According to r2SCAN, CaAuSn (F-43m) has a density of 7.57 g/cc, an energy above the convex hull of competing phases of 89 meV atom⁻¹, a crystal binding energy relative to isolated atoms of 3.63 eV atom⁻¹ and a density of states at the Fermi level of 0.69 per eV per atom. According to r2SCAN+U, lithium iron(III) oxide (Pmmn) has a ΔEf of -1.93 eV atom⁻¹. In the lab, LiFeO2 (alloy, Fm-3m) shows a formation enthalpy of -750.7 kJ/mol (solution calorimetry). At the PBE level, CsCl-type GdAg (Pm-3m) shows a density of 8.79 g/cc, an energy above the convex hull of competing phases of -100 meV atom⁻¹, a crystal binding energy relative to isolated atoms of 3.43 eV atom⁻¹ and a density of states at the Fermi level of 0.74 per eV per atom. According to r2SCAN+D4, Si2H6S (P42nm) has an average volume per atom of 15.5 Å³/atom. When Si2H6S (Pbcn) is measured, the volume is 14.48 Å³/atom (diffraction). At the r2SCAN level, zinc hexafluorogermanate (R-3) shows a density of 4.44 g/cc, an energy above the convex hull of competing phases of -102 meV atom⁻¹ and a crystal binding energy relative to isolated atoms of 3.98 eV atom⁻¹. At the PBE level, Cr2GeC MAX phase (P63/mmc) shows an average volume per atom of 11.3 Å³/atom. According to G0W0 from r2SCAN, rubidium calcium chloride (R-3c) has a smallest vertical quasi-particle gap at the G₀W₀ level with an r²SCAN reference of 8.64 eV and an Eg,dir − Eg (G0W0 on r2SCAN) of 0.02 eV. According to r2SCAN, Ga2HfO4 (P2/m) has a ΔEf of -2.59 eV atom⁻¹.